Calculations on Ir₂RhAl₃ in Cmmm ((001) biaxial strain, ε = +1%) with PBEsol yield a volume of 13.4 Å³ per atom.
With PBEsol, we obtain for Hf₃PbO₈ in Immm ((001) biaxial strain, ε = -1%) a volume of 12.7 Å³ per atom.
Calculations on B2 RuAl (-1.5% [111] uniaxial strain) with CHGNet 0.3.0 (machine-learned potential) yield a volume of 13.4 Å³ per atom. Experimentally, unstrained RuAl (Pm-3m) has a volume of 13.39 Å³/atom (diffraction).
With PET-OMAD-S (machine-learned potential), we obtain for Ba2CuIn in Fm-3m a volume of 33.4 Å³ per atom.
With r2SCAN, we obtain for AuAg2In in I4/mmm a volume of 18.4 Å³ per atom.
With PBEsol, we obtain for AlNbO₄ in F-43m a volume of 23.7 Å³ per atom.
Calculations on Mg₅CdS₂Se₂Te₂ in P1 with PET-OMAD-S (machine-learned potential) yield a volume of 27.3 Å³ per atom.
Calculations on BeCdZn4S2TeSe3 in P1 with MACE-MPA-0+D3(BJ) (machine-learned potential) yield a volume of 22.3 Å³ per atom.
Calculations on In₂Ga₃P₄Sb in R3m ((0001) biaxial strain, ε = -0.8%) with PET-MAD-S 1.6 (machine-learned potential) yield a volume of 23.8 Å³ per atom.
Calculations on Mo2Rh in Fd-3m with SevenNet-l3i5 (machine-learned potential) yield a volume of 16.2 Å³ per atom.
Calculations on CuPt4 in I4/m (+1.6% biaxial strain in the (001) plane) with PBEsol yield a volume of 14.5 Å³ per atom.
With LDA, we obtain for CdSb₂ in I4₁22 ((110) biaxial strain, ε = -1.5%) a volume of 29.5 Å³ per atom.
With HSE06+D3(BJ), we obtain for Mo₄TeSSe₆ in Cm a volume of 19.0 Å³ per atom.
With LDA, we obtain for Sc₂O₂BrI in P4mm a volume of 18.3 Å³ per atom.
With r2SCAN, we obtain for Al4NAs3 in Amm2 a volume of 19.2 Å³ per atom.
Calculations on MgAs₄O₈ in P-1 with r2SCAN (remark: doubtful: two programs disagree under PBEsol) yield a volume of 14.5 Å³ per atom.
Calculations on AuReO₄ in I-4 with MACE-MPA-0 (machine-learned potential) (remark: doubtful: it relaxed to a cell whose proportions differ from the given one's by over 8%) yield a volume of 18.3 Å³ per atom.
With PET-OMAD-S (machine-learned potential), we obtain for AuSiAs in R3m (+1.5% [11-20] uniaxial strain) a volume of 22.4 Å³ per atom.
Calculations on MgHg₄S₃Te₂ in R3m with LDA yield a volume of 28.0 Å³ per atom.
With r2SCAN-L, we obtain for BaPdSb in P-6m2 a volume of 30.2 Å³ per atom.
With PET-MAD-S 1.6 (machine-learned potential), we obtain for Pt₄NbW₃ in I4/mmm a volume of 15.5 Å³ per atom.
With HSE06, we obtain for La₂TiNbGe₂ in P-4m2 ((001) biaxial strain, ε = +2%) a volume of 24.4 Å³ per atom.
With HSE06, we obtain for BaY in Cmmm a volume of 44.0 Å³ per atom.
With PBEsol, we obtain for Ta₂Al in Cmcm a volume of 16.9 Å³ per atom.